Calculated properties

CrMn3S4 [I222] by r²SCAN+rVV10 => density 3.48 g/cc, energy above the convex hull of competing phases 94 meV atom⁻¹, E_coh 4.27 eV atom⁻¹
antiperovskite IrMn3N by r2SCAN meta-GGA => energy above the convex hull of competing phases -1 meV atom⁻¹, N(E_F) 0.31 per eV per atom
Mn3Na2O7 [P-1] by r²SCAN+U => modulus of rigidity 34 GPa, elastic modulus (E) 90 GPa
BiTlSe2 [P-3m1] by r²SCAN+rVV10 => density 7.82 g/cc, E_coh 2.99 eV atom⁻¹
BiMg4AlTe4 [R3m] by HSE06 hybrid DFT => theoretical direct band gap 1.22 eV
Sn2KBr5 [I4/mcm] by the RPA on formation and cohesion (on PBEsol's orbitals) (remark: from white Sn) => compound formation energy from RPA total energies -1.17 eV atom⁻¹
half-Heusler BiMgLi by r²SCAN+rVV10 => energy above the convex hull of competing phases -78 meV atom⁻¹
pyrophyllite dehydroxylate (Al2Si4O11) by r²SCAN+D4 => formation enthalpy -3.10 eV atom⁻¹
Fe2NH2F5 [C2] by r²SCAN+U => density 3.49 g/cc, energy above the convex hull of competing phases 86 meV atom⁻¹
SnCsCl3 [R3m] by HSEsol => formation enthalpy -1.52 eV atom⁻¹
ThSrF6 [Cmmm] by r2SCAN meta-GGA => density 6.60 g/cc, energy above the convex hull of competing phases -27 meV atom⁻¹, E_coh 6.03 eV atom⁻¹
Tc2LaNaO6 [R32] by r2SCAN meta-GGA => V/N 11.9 Å^3/atom
CoFeLu [Imma] by DFT (PBE) => magnetic moment 0.97 μ_B/atom
La2O2Se [C2/m] by r²SCAN+D4 => magnetic moment 0.00 μ_B/atom
Li2C12ICl [P3] by r²SCAN+rVV10 => V/N 13.3 Å^3/atom
Bi4PdCs4 [I-42m] by a learned potential, which relaxed it where DFT didn't => MLFF-relaxed volume 47.76 Å^3/atom, formation energy after relaxation with a machine-learned potential only -0.230 eV atom⁻¹, energy relative to competing phases after MLIP-only relaxation 253 meV atom⁻¹
InCdAsS [R3m] by HSE06 with spin-orbit coupling => theoretical energy gap 0.74 eV
Zn3Lu [Cmcm] by r2SCAN meta-GGA => V/N 17.3 Å^3/atom
Mg4LiB3N6 [Im-3m] by r2SCAN meta-GGA => magnetic moment 0.00 μ_B/atom
CsRh2P2 [I4/mmm] by DFT (PBE) => V/N 22.7 Å^3/atom
Ni3GeAs5 [Pmn21] by r2SCAN meta-GGA => magnetic moment 0.00 μ_B/atom
BeCuTl2F6 [P-1] by r2SCAN meta-GGA => highest magnetic moment on any atom 0.78 μB, saturation magnetization 0.07 T, energy gain of the FM state over the most stable alternative spin configuration 0.0 meV per magnetic atom
CrFe4Ba3O12 [C2] by r²SCAN+U => magnetic moment 0.00 μ_B/atom
α-PbO2-type GeO2 [Pbcn] by HSE06 hybrid DFT => theoretical energy gap 3.98 eV [experimental value: GeO2 (rutile, P42/mnm): band gap = 4.68 eV (10 K, optical absorption)]
LuLiF4 [I41/a] by r²SCAN+rVV10 => density 6.33 g/cc, energy above the convex hull of competing phases -11 meV atom⁻¹, E_coh 5.67 eV atom⁻¹ [experimental value: density = 6.19 g/cm³ (scheelite, single crystal)]
Na6(C2)(CN2)2 [C2/m] by DD-RSH-CAM => theoretical E_g^dir − E_g (DD-RSH-CAM) 0.16 eV
MnLu4 [P-3m1] by r2SCAN meta-GGA => V/N 26.5 Å^3/atom
SnCoKO4 [P2/m] by r²SCAN+U => V/N 14.1 Å^3/atom
BiPbPd2 [P-6m2] by r2SCAN meta-GGA => dissimilarity of the filled palladium d states to those of copper 0.16 eV
LuCoZnGa4 [P4/mmm] by r²SCAN, from the Fermi surface => average plasma frequency 4.80 eV
ordered Ga0.8Al0.2N [I-4] by r²SCANh => theoretical energy gap 3.45 eV [experimental value: Ga0.8Al0.2N (alloy, P63mc): optical gap = 3.88 eV (film, 298 K, n-type, on sapphire, transmission cut-off near 320 nm, optical transmission)]
Be4CrV [P-3m1] by r2SCAN meta-GGA => density 4.01 g/cc, energy above the convex hull of competing phases 15 meV atom⁻¹, E_coh 4.13 eV atom⁻¹, N(E_F) 0.38 per eV per atom